DFT results

## monoclinic ordered Mg0.25Zn0.75Se (Pm, no. 6)
PET-OMat-S (machine-learned potential) results
cell volume per atom: 24.5 Å³/atom

## monoclinic Mg2BN2I (C2/c, no. 15)
MACE-MPA-0 (machine-learned potential) results
cell volume per atom: 17.2 Å³/atom

## tetragonal AgAlS2 (silver aluminum sulfide) (P-4m2, no. 115), pressure: 0.5 GPa
PET-OMat-S (machine-learned potential) results
cell volume per atom: 21.4 Å³/atom
measured: AgAlS2 (P3m1) at ambient pressure: volume = 18.14 Å³/atom (diffraction)

## monoclinic Ta2WGeSi5 (C2, no. 5)
GGA-PBEsol results
cell volume per atom: 14.2 Å³/atom

## rhombohedral KBr3 (potassium bromide) (R-3m, no. 166)
r²SCAN results
cell volume per atom: 47.1 Å³/atom

## tetragonal Pb2F2ClBr (P4mm, no. 99)
PET-MAD-S 1.6 (machine-learned potential) results
cell volume per atom: 21.6 Å³/atom

## orthorhombic LaBiAl2O6 (lanthanum bismuth aluminum oxide) (Imm2, no. 44), -1.5% [100] uniaxial strain
DFT-LDA results
cell volume per atom: 10.5 Å³/atom

## orthorhombic In3Ga3As2P4 (Pmm2, no. 25)
PET-OMAD-S (machine-learned potential) results
cell volume per atom: 23.5 Å³/atom

## rhombohedral RuCuBi2O6 (ruthenium copper bismuth oxide) (R3, no. 146), pressure: 6 GPa
DFT-LDA results
remark: not the ground state; doubtful
cell volume per atom: 11.3 Å³/atom

## rhombohedral SnSe2 (tin selenide) (R-3m, no. 166), pressure: 3 GPa
rVV10 results
cell volume per atom: 25.6 Å³/atom
measured: SnSe2 (P-3m1) at ambient pressure: volume = 25.73 Å³/atom (diffraction)

## cubic Cs6OTe2 (Fm-3m, no. 225)
N12 results
cell volume per atom: 43.3 Å³/atom

## cubic BaSrCrTaO6 (F-43m, no. 216), pressure: 6 GPa
HSE12 results
remark: not the ground state
cell volume per atom: 12.2 Å³/atom

## tetragonal ordered CdSe0.5Te0.5 (P4/mmm, no. 123)
r²SCAN results
cell volume per atom: 25.6 Å³/atom

## LiBSe2 (I-42d)
SevenNet-0+D3(BJ) (machine-learned potential) results
cell volume per atom: 17.4 Å³/atom

## NbW2S4Te2 (Cm)
HSE06+D3(BJ) results
cell volume per atom: 19.1 Å³/atom

## chalcopyrite ZnSnP2 (I-42d)
r²SCAN results
cell volume per atom: 22.6 Å³/atom

## CrB-type VB
HSE results
cell volume per atom: 8.8 Å³/atom
measured: volume = 9.43 Å³/atom (diffraction)

## tetragonal Ag2ZnGeTe4 (I-4, no. 82)
GGA-PBEsol results
cell volume per atom: 29.6 Å³/atom

## Li2AgBiS4 (I-42m)
optB88-vdW results
cell volume per atom: 23.3 Å³/atom

## tetragonal In2AsN (P4/mmm, no. 123)
HSE results
cell volume per atom: 18.0 Å³/atom

## monoclinic CaAlInO4 (calcium aluminum indium oxide) (P21/m, no. 11)
rMS-RPBEl results
cell volume per atom: 12.6 Å³/atom

## monoclinic PbMnBr2I2 (C2/m, no. 12)
HSE06+D3(BJ) results
cell volume per atom: 33.0 Å³/atom

## tetragonal AuBGeO4 (I-4, no. 82)
MACE-MPA-0+D3(BJ) (machine-learned potential) results
cell volume per atom: 12.5 Å³/atom

## HfTi3C2 (Pm)
HSE results
cell volume per atom: 13.9 Å³/atom

## Sr3Ca3SnS8 (R-3m)
r²SCAN results
cell volume per atom: 26.3 Å³/atom

## trigonal Ca-Ag compound Ca2Ag3 (P-3m1, no. 164)
r2SCAN+SOC results
cell volume per atom: 26.1 Å³/atom

## rhombohedral InGa4P3Sb2 (R3m, no. 160)
SevenNet-l3i5 (machine-learned potential) results
cell volume per atom: 25.1 Å³/atom

## tetragonal Sc-Al-Ga compound ScAlGa (I4/mmm, no. 139)
SG4 results
cell volume per atom: 18.0 Å³/atom

## rhombohedral CdTlSbTe (R3m, no. 160)
HSE results
cell volume per atom: 36.4 Å³/atom

## rhombohedral HfNbP2 (hafnium niobium phosphide) (R3m, no. 160)
GGA-PBEsol results
cell volume per atom: 16.6 Å³/atom

## CoNi2Ga (P4/mmm), -3% uniaxial strain along [001]
HSE results
remark: doubtful
cell volume per atom: 12.2 Å³/atom

## rhombohedral ordered PbGe0.5Sn0.5 (R-3m, no. 166)
r²SCAN results
cell volume per atom: 35.3 Å³/atom